Computed values

- zinc blende CoN, -1% (110) biaxial strain: CHGNet 0.3.0 (machine-learned potential) volume 9.6 Å³ per atom
- YTaO4 in P-4m2: SevenNet-0 (machine-learned potential) volume 11.6 Å³ per atom [experiment: YTaO4 (P2/c): volume = 12.21 Å³/atom (diffraction)]